We ran LDA on trigonal ordered In0.5Ga0.5Sb (P3m1) (remark: without LO-TO splitting) and found that its maximum zone-center phonon frequency (no LO-TO splitting) is 210 1/cm. We ran PBEsol on rhombohedral MgBeZn2S4 (R3m) (remark: without LO-TO splitting) and found that its maximum zone-center phonon frequency (no LO-TO splitting) is 597 1/cm. We ran PBE on NiMoP2 (P63/mmc) (+1.2% uniaxial strain along [0001]) (remark: without LO-TO splitting) and found that its maximum zone-center phonon frequency (no LO-TO splitting) is 380 1/cm. We ran SevenNet-0 (machine-learned potential) on tetragonal ErNbO4 (I-4m2) (remark: without LO-TO splitting) and found that its maximum zone-center phonon frequency (no LO-TO splitting) is 677 1/cm. We ran MACE-MPA-0 (machine-learned potential) on rhombohedral ordered PbS0.5Se0.25Te0.25 (R3m) (remark: without LO-TO splitting) and found that its maximum zone-center phonon frequency (no LO-TO splitting) is 238 1/cm. When L12 Pd3Au (under biaxial strain of +2% in the (110) plane) is calculated with PET-OMAD-S (machine-learned potential) (remark: without LO-TO splitting), the maximum zone-center phonon frequency (no LO-TO splitting) is 207 1/cm. We ran PBEsol on tetragonal ordered Mg0.5Zn0.5O (I-42d) (under biaxial strain of +1% in the (100) plane) (remark: without LO-TO splitting) and found that its maximum zone-center phonon frequency (no LO-TO splitting) is 543 1/cm. We ran LDA on hexagonal-diamond Ge (P63/mmc) (remark: without LO-TO splitting) and found that its maximum zone-center phonon frequency (no LO-TO splitting) is 297 1/cm. When it is measured, the highest zone-centre phonon is 299 cm⁻¹ (4-layer polytype, powder, Raman). When an atomically thin sheet of ZnGeBr6 is calculated with PBEsol (remark: without LO-TO splitting), the maximum zone-center phonon frequency (no LO-TO splitting) is 264 1/cm. When tetragonal ordered TlBr0.5I0.5 (P4/mmm) is calculated with PET-MAD-S 1.6 (machine-learned potential) (remark: without LO-TO splitting), the maximum zone-center phonon frequency (no LO-TO splitting) is 90 1/cm. We ran PBEsol+D3 on tetragonal CaSe2 (I4/mmm) (+1% uniaxial deformation along [001]) (remark: without LO-TO splitting) and found that its maximum zone-center phonon frequency (no LO-TO splitting) is 225 1/cm. We ran PBEsol on tetragonal Ti2MoNi (P4/mmm) (remark: without LO-TO splitting) and found that its maximum zone-center phonon frequency (no LO-TO splitting) is 309 1/cm. We ran PBE on orthorhombic CaCO3 (Ama2) (P = 5 GPa) (remark: without LO-TO splitting) and found that its maximum zone-center phonon frequency (no LO-TO splitting) is 1551 1/cm. Experimentally, CaCO3 (Pnma) at ambient pressure has a highest zone-centre phonon of 1575 cm⁻¹ (298 K, Raman spectroscopy). We ran PBE+D3(BJ) on PtS2 (P-3m1) (+0.8% biaxial strain in the (0001) plane) (remark: without LO-TO splitting) and found that its maximum zone-center phonon frequency (no LO-TO splitting) is 330 1/cm. Measurements on PtS2 (P-3m1) find a highest zone-centre phonon of 343 cm⁻¹ (film, Raman). When trigonal Zn2HgS2Se (P3m1) is calculated with vdW-DF (remark: without LO-TO splitting), the maximum zone-center phonon frequency (no LO-TO splitting) is 291 1/cm. When tetragonal Nb4Ag (I4/mmm) is calculated with SevenNet-l3i5 (machine-learned potential) (remark: doubtful: it relaxed to a cell whose proportions differ from the given one's by over 8%; without LO-TO splitting), the maximum zone-center phonon frequency (no LO-TO splitting) is 218 1/cm. When monoclinic ordered Li2Ge0.5Si0.5Te3 (Cm) is calculated with PET-OMat-S (machine-learned potential) (remark: without LO-TO splitting), the maximum zone-center phonon frequency (no LO-TO splitting) is 374 1/cm. When zinc blende GaP (F-43m) is calculated with PBEsol+D3(BJ) (remark: without LO-TO splitting), the maximum zone-center phonon frequency (no LO-TO splitting) is 376 1/cm. Measurements on GaP (F-43m) find a highest zone-centre phonon of 364.8 cm⁻¹ (far-infrared ellipsometry). When CoRhAl2 (P4/mmm) is calculated with SevenNet-0 (machine-learned potential) (remark: without LO-TO splitting), the maximum zone-center phonon frequency (no LO-TO splitting) is 351 1/cm. We ran MACE-MPA-0 (machine-learned potential) on tetragonal Pb2AlSbO6 (P4/mmm) (remark: without LO-TO splitting) and found that its maximum zone-center phonon frequency (no LO-TO splitting) is 706 1/cm. When SiGe (P3m1) (at 1 GPa) is calculated with Tersoff (force field) (remark: without LO-TO splitting), the maximum zone-center phonon frequency (no LO-TO splitting) is 515 1/cm. Measurements on Si0.5Ge0.5 (diamond-type random alloy, Fd-3m) find a highest zone-centre phonon of 490 cm⁻¹ (film, 300 K, Raman scattering). When cubic Pd2Si (Fm-3m) (under biaxial strain of +1.5% in the (001) plane) is calculated with PBEsol (remark: without LO-TO splitting), the maximum zone-center phonon frequency (no LO-TO splitting) is 323 1/cm. When trigonal Ir2NiCu3 (P-3m1) is calculated with MACE-MPA-0 (machine-learned potential) (remark: without LO-TO splitting), the maximum zone-center phonon frequency (no LO-TO splitting) is 231 1/cm. We ran r2SCAN on tetragonal ordered Ga0.5Al0.5P (P-4m2) (P = 4.5 GPa) (remark: without LO-TO splitting) and found that its maximum zone-center phonon frequency (no LO-TO splitting) is 466 1/cm.